{"formula": "NaAcSbH", "sg": "P6̄m2, no. 187", "xc": "r2SCAN", "mean electron mass [m_e]": 0.27}
{"formula": "chalcopyrite zinc tin diphosphide", "xc": "PBEsol on HSE06 bands + SOC", "electron mobility at 300 K (mean over directions) [cm²/(V s)]": 3973, "electron mobility at 300 K (in the basal plane) [cm²/(V s)]": 4093, "electron mobility at 300 K (along c) [cm²/(V s)]": 3732, "hole mobility at 300 K (mean over directions) [cm²/(V s)]": 246.8, "hole mobility at 300 K (in the basal plane) [cm²/(V s)]": 250.3, "hole mobility at 300 K (along c) [cm²/(V s)]": 239.8, "lab value": "hole mobility = 55 cm²/(V s) (295 K)"}
{"formula": "Ta₄CuAu₂", "sg": "Cmmm, no. 65", "case": "same cell size and shape as Ta₄CuNi₂", "xc": "r2SCAN", "mean distance to the nearest neighbour [Å]": 2.503, "mean distance from the Au site to its 12 nearest neighbours [Å]": 2.698}
{"formula": "HfPdCuIn", "sg": "F4̄3m, no. 216", "case": "+4.5% (110) biaxial strain", "xc": "HSE06", "remark": "without LO-TO splitting", "top optical phonon [cm-1]": 168}
{"formula": "Y₂ScInN₄", "sg": "Cmmm, no. 65", "case": "-2% uniaxial deformation along [010]", "xc": "r2SCAN", "longest distance from In to its first shell of neighbours [Å]": 2.440, "mean transverse strain [%]": 0.572}
{"formula": "BaSrAuSb", "sg": "F4̄3m, no. 216", "xc": "PBEsol", "remark": "doubtful", "mean electronic relative permittivity": 23.12, "long-wavelength refractive index (mean over directions)": 4.808}
{"formula": "Zr₃Cu₂AuAl₃", "sg": "P6̄2m, no. 189", "xc": "PET-MAD-S 1.6 (machine-learned potential)", "lowest optical phonon at the zone centre (negative if imaginary) [cm⁻¹]": 99.53}
{"formula": "Ni₂CuSn", "sg": "I4/mmm, no. 139", "xc": "PBEsol", "density of states within about 0.2 eV of the Fermi level [states/eV per atom]": 0.565, "mean Fermi velocity [10⁵ m/s]": 5.198, "shear modulus (Hill average) [GPa]": 53.36, "Young's modulus (Hill average) [GPa]": 145.2, "elastic constant C11 [GPa]": 236.4, "elastic constant C12 [GPa]": 118.6}
{"formula": "CrO2", "sg": "Fm-3m", "case": "on the lattice of WO2", "xc": "LDA", "largest spin moment on one atom [μB]": 2.113}
{"formula": "NiAs-type titanium monosulphide", "xc": "vdW-DF2", "lowest optical phonon at the zone centre (negative if imaginary) [cm⁻¹]": 206.1}
{"formula": "stannite copper cadmium tin sulphide", "case": "+1.2% uniaxial deformation along [100]", "xc": "PET-MAD-S 1.6 (machine-learned potential)", "lowest optical phonon at the zone centre (negative if imaginary) [cm⁻¹]": 60.44}
{"formula": "carbonyl sulphide", "sg": "R3m, no. 160", "case": "pressure: 1.5 GPa", "xc": "rVV10", "lowest optical phonon at the zone centre (negative if imaginary) [cm⁻¹]": 134.0}